First-principles data

BaFe2Se3 (space group Pnma) was studied in PBE+D3 (remark: in its own antiferromagnetic order), where its magnetic moment equals 0.00 μB per atom.
C15 NbCo2 (space group Fd-3m) was studied in r2SCAN, where its spin moment of Nb equals 0.28 μB.
Within rVV10, orthorhombic GeS (space group Pnma) is found to have a volume of 22.1 Å³ per atom. As measured, it has a volume of 20.48 Å³/atom (diffraction).
BaEr2CuO5 (space group Pnma) was studied in r2SCANh (remark: 4f moments left out), where its spin moment of Cu equals 0.68 μB.
D022 Ni₃V was studied in rVV10, where its magnetic moment equals 0.00 μB per atom.
wolframite nickel tungsten oxide was studied in optB88-vdW, where its calculated band gap equals 1.13 eV. In the lab, it shows a band gap of 2.97 eV (wolframite).
Within PBEsol, xenotime-type scandium(III) phosphate (remark: without LO-TO splitting) is found to have a highest zone-center phonon of 1060 cm⁻¹.
rock-salt scandium(III) nitride was studied in r2SCAN0, where its volume equals 11.3 Å³ per atom. In the lab, ScN (Fm-3m) shows a volume of 11.39 Å³/atom (diffraction).
hexagonal GaInO₃ was studied in BLYP, where its calculated least direct gap equals 1.38 eV. Experimentally, GaInO3 (β-Ga2O3 type, C2/m) has a band gap of 3.3 eV (approximate).
Within vdW-DF-cx, BaSn2S5 (space group Pccn) is found to have a volume of 24.8 Å³ per atom. Measurements on it find a volume of 25.21 Å³/atom (293 K, diffraction).
Within LDA, B2 RhHf is found to have a magnetic moment of 0.00 μB per atom.
Within revTPSS, cubic Ni₃Si (trinickel silicide) (space group Pm3̄m) is found to have a formation energy of -0.54 eV per atom. Experiment gives Ni3Si (Pm-3m) a formation enthalpy of -0.3863 eV/atom (298 K).
Within B3LYP, orthorhombic TaTlS₃ (space group Pnma) is found to have a calculated least direct gap of 1.99 eV. Measurements on it find an optical gap of 0.78 eV (at an unstated temperature).
B2 MgLa (space group Pm3̄m) was studied in MS2, where its lattice constant a equals 3.935 Å. In the lab, MgLa (Pm-3m) shows a = 3.98 Å (B2).
B1 burnt lime was studied in HSE06+D3 (remark: without LO-TO splitting), where its highest zone-center phonon equals 305 cm⁻¹. As measured, it has a highest zone-centre phonon of 295 cm⁻¹ (infrared dielectric response).
perovskite calcium metastannate was studied in PBEsol, where its formation energy equals -2.34 eV per atom.